At the SevenNet-l3i5 (machine-learned potential) level, Al3GaS3Se3 [R3] shows an average volume per atom of 19.6 A^3/atom.
At the DFT-r2SCAN level, BeTe [F-43m] (-0.75% uniaxial strain along [110]) shows an average volume per atom of 22.6 A^3/atom.
At the DFT-PBEsol level, B2NAs [P-4m2] (uniaxially strained by +0.8% along [001]) shows an average volume per atom of 9.5 A^3/atom.
According to DFT-r2SCAN, Ta4Mo [C2/m] has an average volume per atom of 17.5 A^3/atom.
According to DFT-r2SCAN, PdAl2 [Fm-3m] has an average volume per atom of 17.1 A^3/atom.
At the r2SCAN+D3(BJ)-ATM level, KLaO2 [P63/mmc] shows an average volume per atom of 18.5 A^3/atom. Experiment gives KLaO2 (R-3m) a volume of 18.49 Å³/atom (diffraction).
At the DFT-PBEsol level, ZnCdSSe [Cm] (biaxially strained by +1% in the (001) plane) shows an average volume per atom of 23.7 A^3/atom.
According to DFT-PBEsol, Al4S4TeSe [Imm2] has an average volume per atom of 24.4 A^3/atom.
According to DFT-r2SCAN, Rb2ZnO2 [I4/mmm] has an average volume per atom of 23.1 A^3/atom. Measurements on Rb2ZnO2 (P21/c) find a volume of 21.15 Å³/atom (diffraction).
At the PBEsol+D3(BJ) level, CsRbLi4I6 [C2/m] shows an average volume per atom of 33.1 A^3/atom.
At the vdW-DF-cx level, Mo2CrMn3 [R-3m] (+1% biaxial strain in the (0001) plane) shows an average volume per atom of 12.4 A^3/atom.
According to mBEEF, TaIr5 [Cmmm] has an average volume per atom of 14.1 A^3/atom.